DFT results

Formula & Symmetry & Case & expt. & Theory & Result \\
\hline
TlPbI$_{3}$ (thallium lead triiodide) & No. 148 & - & TlPbI3 (Cmcm): volume 40.81 Å³/atom (diffraction) & hybrid DFT (HSE06) & cell volume per atom 48.1 A^3/atom \\
Mg$_{2}$PbSnS$_{4}$ & No. 10 & - & - & hybrid DFT (HSE06) & calculated bandgap 1.10 eV \\
3R graphite (carbon) & - & (0001) biaxial strain, ε$_{∥}$ = -2.4%, ε$_{⊥}$ = 0 & - & rev-vdW-DF2 & strain energy per atom 42.33 meV atom⁻¹; avg. in-plane stress (+ = tension) -33.53 GPa \\
IrBiSe & No. 198 & - & - & DFT (r2SCAN) & formation energy from the elements -0.32 eV per atom \\